(100)-oriented rutile SnO2 surface in P42/mnm, 4.8 Å film
functional: RPBE+D3
specific surface energy: 1.21 J m-2

α-PbO2-type GeO2, neutral vacancy on the oxygen sublattice, 24-atom cell
functional: PBE+D3(BJ)
theoretical maximum gap around the Fermi energy: 1.667 eV
theoretical electronic gap between occupied and empty levels: 1.667 eV
measured: undoped GeO2 (rutile, P42/mnm): band gap 4.68 eV

ordered Sn0.25Si0.75 in P-4m2
functional: DFT-PBE
volume: 23.9 Å³ per atom

VMoNi4 in C2/m
functional: DFT-PBE
enthalpy of formation: -0.17 eV atom⁻¹

(110)-oriented bcc In surface, 10.5 Å film
functional: DFT (LDA)
specific surface energy: 0.47 J m-2
measured: In (I4/mmm): mean surface energy 0.63 J/m² (generally measured just below the melting point)

(11-20)-oriented NaBiTe2 surface in R-3m, 9.0 Å film
functional: DFT-PBE
E_vac − E_VBM: 4.89 eV

ordered MoS1.5Se0.5 in Pm, atomically thin sheet, 2 layers
functional: DFT (LDA)
theoretical VBM–CBM gap: 1.12 eV
measured: MoS1.5Se0.5 (alloy, P63/mmc): optical gap 1.79 eV (1 layer, photoluminescence)

LiZn3SbO6 in R-3c, platinum on the lithium site, 1 in 4
functional: DFT-PBEsol
total spin moment ms of the cell: 1.074 μ_B
largest atomic spin magnetic moment: 0.700 μ_B

(100)-oriented Cu2Sb-type MnAlGe surface, 5.8 Å film
functional: DFT-r2SCAN
electronic DOS in a window of about ±0.2 eV centered on the Fermi energy: 0.478 states/eV per atom
spin polarization P close to the Fermi level: -33.48 %
largest atomic spin magnetic moment: 3.275 μ_B

Ca2AsCl in P3m1
functional: DFT-PBEsol
static dielectric constant κ: 9.9

hexagonal TaB2, neutral vacancy on the tantalum sublattice, 24-atom cell, B-rich
functional: DFT-r2SCAN
remark: doubtful
E_f: -1.41 eV

HfZrO4 in P-4m2, Sc substituting for Zr, 1 in 4
functional: DFT-PBE
ΔE_sub: 2.55 eV